Computed values

formula, symmetry, case, method, remark, result, measured
α-cristobalite silica, "P41212, no. 92", -, r²SCAN, -, formation enthalpy -3.1 eV/atom, "formation enthalpy = -909.5 kJ/mol, or -3.142 eV/atom (α-cristobalite, 298 K)"
ordered PdGe0.5Si0.5, "Pmn21, no. 31", (010) in-plane biaxial strain of -2%, GGA-PBEsol, -, lattice parameter along the a axis 3.365 Å; unit-cell edge length b 5.871 Å; length of lattice vector c 6.048 Å; density 8.716 g/cm3; nearest-neighbor distance averaged over all atoms 2.469 Å; min. Si–1NN distance 2.427 Å, -
monoclinic zinc tungstate, -, (100) in-plane biaxial strain of +1%, PBE0@PBE, -, computed bandgap 5.3 eV, -
MoZrV2Si4, "Pmm2, no. 25", -, GGA-PBE, doubtful: it includes the strain energy of another functional's geometry, formation enthalpy -0.3 eV/atom, -
ZrTa3Nb4N8, P3m1, at 9 GPa, MS2, -, DOS within ~0.4 eV of EF 0.216 states/eV per atom, -
Hg4TeSe3, P-43m, +2% biaxial strain in the (001) plane, GGA-PBE, -, E_strain 2.510 meV/atom; average in-plane stress (tensile positive) 0.642 GPa, -
In2AlAs2Sb, "Imm2, no. 44", [001] axis strained uniaxially by +2.4%, r²SCAN, -, "E_strain 2.853 meV/atom; uniaxial stress (+ tensile, − compressive) 1.366 GPa", -
ordered Sn0.25Si0.75, "P-4m2, no. 115", -, GFN1-xTB (tight binding), -, "elastic tensor component C44 38.40 GPa; Poisson's ratio (Hill) 0.321; hardness (Vickers, empirical estimate) 4.932 GPa; longitudinal wave velocity of the polycrystalline aggregate 5.953 km/s; transverse sound velocity vt of the polycrystalline aggregate 3.057 km/s; Debye characteristic temperature from elastic data 352.9 K", -
TiCoNiAl, "Pmmm, no. 47", -, GGA-PBEsol, -, formation enthalpy -0.5 eV/atom, -
GeBr4, P-43m, +3% biaxial strain in the (001) plane, r2SCAN+D3(BJ), doubtful, reciprocal of the direction-averaged inverse hole effective mass 2.475 mₑ, -
tin monoxide (SnO), -, two-dimensional (2D) nanosheet, GGA-PBE, -, EA 2.4 eV, -
Pd3CuSn4, "P-3m1, no. 164", -, PET-OMat-S (machine-learned potential), -, formation enthalpy -0.4 eV/atom, -
Cd2SeTe, P3m1, -, SevenNet-l3i5 (machine-learned potential), -, incompressibility 37 GPa, -
zinc metasilicate (ZnSiO3), "Imm2, no. 44", "ε = -3% along [010], all other strain components zero", PET-OMAD-S (machine-learned potential), -, "E_strain 8.738 meV/atom; uniaxial stress (+ tensile, − compressive) -11.04 GPa", -
cubic strontium stannate, "Pm-3m, no. 221", -, GGA-PBEsol, -, formation enthalpy -2.3 eV/atom, -
WC-type molybdenum mononitride, "P-6m2, no. 187", -, rev-vdW-DF2, -, volume 10 Å^3/atom, MoN (P63mc): volume = 10.01 Å³/atom (diffraction)
Bi2Te2S, "R-3m, no. 166", (0001) in-plane biaxial strain of -0.8%, PBE+D3(BJ), -, εzz (z normal to the (0001) plane) 0.880 %, -
PbMgO2, "P4/nmm, no. 129", -, GGA-PBE, -, electron effective mass 0.32 mₑ, -
Mg6SSe4Te, "P3m1, no. 156", -, GGA-PBEsol, -, volume 27 Å^3/atom, -
Hf4Al2CN, P-3m1, -, PW91, doubtful: it includes the strain energy of another functional's geometry, formation enthalpy -0.9 eV/atom, -
HfZrO4, R-3m, at 6 GPa, r²SCAN, -, lattice parameter along the a axis 3.554 Å; length of lattice vector c 17.41 Å; density 8.726 g/cm3; nearest-neighbor distance averaged over all atoms 2.168 Å, -
ordered In0.5Ga0.5N, "R3m, no. 160", (0001) in-plane biaxial strain of -1.2%, GGA-PBE, doubtful: the gap is so narrow that the bands may be crossed or inverted, computed lowest direct bandgap 0.097 eV, "In0.5Ga0.5N (alloy, wurtzite, P63mc): band gap = 1.75 eV (film, 295 K, optical absorption)"
Fe2SeTe, P4mm, -3.6% biaxial strain in the (001) plane, LDA, -, volume 18 Å^3/atom, -
ordered Ge0.5Si0.5O2, "Cmmm, no. 65", -, GGA-PBEsol, -, reciprocal of the direction-averaged inverse hole effective mass 1.272 mₑ, -
TaSiC2, "P3m1, no. 156", -, PET-MAD-S 1.6 (machine-learned potential), -, volume 12 Å^3/atom, -
Ta2TiVB4, "P2/m, no. 10", -, GGA-PBEsol, -, formation enthalpy -0.5 eV/atom, -
ordered In0.75Ga0.25Se, "P3m1, no. 156", (10-10) in-plane biaxial strain of -1%, MACE-MPA-0+D3(BJ) (machine-learned potential), -, volume 28 Å^3/atom, -
NbMoAl4, "F222, no. 22", at 15 GPa, GGA-PBE, -, longest Mo bond length in the first coordination shell 2.790 Å; change in cell volume -9.080 %, -
ordered In0.25Ga0.75N, "P-4m2, no. 115", (001) in-plane biaxial strain of +1.2%, HSE06@PBE, -, computed lowest direct bandgap 2.002 eV, "In0.25Ga0.75N (alloy, wurtzite, P63mc): band gap = 2.71 eV (film, spectroscopic ellipsometry)"
CsCoB3F12, "Cm, no. 8", -, r²SCAN, -, maximum spin magnetic moment on a single atom 2.800 μ_B, -
Ru2Co3Au3, "P4mm, no. 99", "ε = +2% along [100], all other strain components zero", GGA-PBEsol, -, "DOS within ~0.2 eV of EF 1.173 states/eV per atom; spin polarization near EF -32.56 %; maximum spin magnetic moment on a single atom 1.791 μ_B; E_strain 3.995 meV/atom; uniaxial stress (+ tensile, − compressive) 4.841 GPa", -
La2ScAlO6, "Pm, no. 6", -, WC, -, computed lowest direct bandgap 3.922 eV, -